First-principles data

## Pt-Ni compound PtNi (Pmmn, No. 59)
PBEsol+SOC results
DOS within ~0.2 eV of EF: 1.574 states/eV per atom
maximum local spin moment: 0.669 Bohr magnetons
largest absolute orbital contribution to an atom's magnetic moment: 0.065 Bohr magnetons
measured: Ni0.5Pt0.5 (alloy, Fm-3m): ordered moment 0.28 μB (for Ni, magnetic diffuse neutron scattering)

## W-Rh-Al compound WRh₂Al (P4/mmm, No. 123), +2% (100) biaxial strain
SCAN results
DOS within ~0.2 eV of EF: 0.274 states/eV per atom
average electron speed at the Fermi level: 6.741 10⁵ m/s
avg. in-plane stress (+ = tension): 10.52 GPa